Calculations on rhombohedral Li<sub>2</sub>MgZnN<sub>2</sub> (R3m) with DFT-PBEsol yield a bulk modulus B<sub>0</sub> of 112 GPa.

Calculations on FePTe (P21/c) with DFT-PBEsol yield a lowest Γ-point phonon frequency excluding acoustic modes (imaginary reported as negative) of 110.3 cm^-1.

With GFN1-xTB (tight binding), we obtain for In2AlP2As (P3m1) a bulk modulus B<sub>0</sub> of 64 GPa.

With DFT-PBEsol, we obtain for Nb (-0.75% axial strain in the [001] direction) a density of electronic states g(E) within roughly 0.2 eV on either side of the Fermi level of 1.505 states/eV per atom, a mean Fermi speed of 5.676 10⁵ m/s, an unscreened plasma energy averaged over polarisation directions of 9.443 eV, a bare in-plane plasma frequency ω<sub>p</sub>,ab of 9.409 eV, a ħω_p,c of 9.510 eV and a (ρλ)_avg over directions of 3.830 10⁻¹⁶ Ω m². Experimentally, unstrained Nb (Im-3m) has a plasma energy of 7.21 eV (from infrared Drude fit, optical), a plasma energy of 7.91 eV (from infrared Drude fit, optical) and a product of resistivity and mean free path of 3.72 10⁻¹⁶ Ω m² (the material constant of Mayadas et al.).

Calculations on InGa3P4 (Pm) (at 3 GPa) with DFT-HSE06 yield a lowest Γ-point phonon frequency excluding acoustic modes (imaginary reported as negative) of 59.70 cm^-1.

Calculations on tetragonal Mg<sub>4</sub>Bi<sub>2</sub>O (I4/mmm) with DFT-HSE06 yield a bulk modulus B<sub>0</sub> of 60 GPa.

Calculations on trigonal CrTiSi<sub>3</sub>C<sub>5</sub> (P3m1) (-1% (0001) biaxial strain) with r2SCAN+rVV10 yield a V/N of 10.9 Å³ per atom.

Calculations on tetragonal LaNbO<sub>4</sub> (+0.8% (001) biaxial strain) with DFT-PBEsol yield a lowest Γ-point phonon frequency excluding acoustic modes (imaginary reported as negative) of 85.05 cm^-1, a mean clamped-ion dielectric constant of 4.756, a n<sub>avg</sub> (long-wavelength limit, mean over directions) of 2.181 and a n<sub>e</sub> − n<sub>o</sub> of -0.056. As measured, unstrained LaNbO4 (C2/c) has a refractive index of 2.105 (at 589 nm, middle principal value).